PBEsol predicts that In5AlP6 [Pm] (+0.75% biaxial strain in the (010) plane) has a volume of 24.7 Å³/atom.
r²SCAN predicts that MgVIr4Ga2 [P4/mmm] has a volume of 14.0 Å³/atom.
rVV10 gives C6H8Bi8S8 [C2/m] (at 3 GPa) a density of 6.052 g/cm³, a mean distance to the nearest neighbour of 1.746 Å and a mean distance from the Bi site to its first shell of neighbours of 2.251 Å.
PBEsol gives YLuH2O2S2 [Pm] an energy of formation of -2.11 eV/atom.
mBEEF gives HfPd6Sn [P4/mmm] a volume of 15.6 Å³/atom.
rev-vdW-DF2 gives CrPTe3 [C2/m] (biaxially strained by -2% in the (001) plane) a density of states within about 0.2 eV of the Fermi level of 0.363 states/eV per atom, a spin polarisation near the Fermi level of -3.63 %, a largest spin moment on one atom of 2.792 μB, an energy relative to the unstrained cell of 6.734 meV/atom and a mean in-plane stress, positive in tension of -2.053 GPa.
PET-OMAD-S (machine-learned potential) gives YSc2P3 [I4/mmm] an energy of formation of -1.56 eV/atom.
r²SCAN predicts that Cu2O [Imma] (biaxially strained by +1% in the (010) plane) has a volume of 13.2 Å³/atom. Experimentally, unstrained Cu2O (Pn-3m) has a volume of 12.97 Å³/atom (diffraction).
MGGAC predicts that Mg5HgS4Se2 [P3m1] (-4.5% biaxial strain in the (11-20) plane, other dimensions held) has a calculated band gap of 2.39 eV.
PBEsol gives Zr4HfSiN2 [P-6m2] (fixed Ti4HfSiN2 cell) a density of states within about 0.2 eV of the Fermi level of 0.480 states/eV per atom, a shear modulus (Hill average) of 97.86 GPa, a Young's modulus (Hill average) of 265.7 GPa, an elastic constant C11 of 424.9 GPa, an elastic constant C12 of 267.9 GPa and an elastic constant C13 of 231.7 GPa.
PBEsol gives Ag6BiPS6 [R3] a density of 6.111 g/cm³, a mean distance to the nearest neighbour of 2.380 Å, a lattice constant a of 10.95 Å, a lattice constant c of 8.474 Å and a mean distance from the Bi site to its 3 nearest neighbours of 2.601 Å.
PBEsol predicts that Ir3CuAl6 [P3m1] (+2% biaxial strain in the (0001) plane, other dimensions held) has a calculated band gap of 0.00 eV.
HSE06 predicts that Ca2LuRuO6 [C2/m] has a mean distance from the Lu site to its 6 nearest neighbours of 2.185 Å.
SevenNet-l3i5+D3(BJ) (machine-learned potential) predicts that InGaAl6P8 [Cm] has a volume of 20.8 Å³/atom.
PBEsol predicts that CuAlF4 [P-43m] (at 6 GPa) has a mean electron mass of 0.51 m_e.
HSE06 gives CdAuF5 [P-1] (biaxially strained by -2.25% in the (001) plane) a longest distance from Au to its first shell of neighbours of 1.922 Å.
r²SCAN gives BaAu3Ni2 [P6/mmm] a volume of 19.1 Å³/atom.
HSE06 gives AlTeS [P21/c] (remark: doubtful) a density of states within about 0.4 eV of the Fermi level of 0.177 states/eV per atom.
SOGGA predicts that Pb3SnS4 [C2/m] (C2/m order with 46% unlike pairs) has an energy relative to the C2/m order with 42% unlike pairs of 0.682 meV/atom.
PBEsol predicts that UAl2 [Fd-3m] (+1.6% uniaxial strain along [001]) has a net moment of 0.79 μB/atom.
PBEsol predicts that Ag2FeCuBi2O8 [P-4] has a largest spin moment on one atom of 2.475 μB.
PET-MAD-S 1.6+D3(BJ) (machine-learned potential) predicts that C22F14 [P21/c] (biaxially strained by -2% in the (010) plane) has a volume of 10.8 Å³/atom. When unstrained C22F14 (P21/c) is measured, the volume is 11.07 Å³/atom (173 K, diffraction).
PBEsol gives Mg3N2 [R-3c] an energy of formation of -0.77 eV/atom. Experiment gives Mg3N2 (Ia-3) a formation enthalpy of -461.2 kJ/mol (298 K).
r²SCAN gives Co2AgCu [Cm] a net moment of 0.92 μB/atom.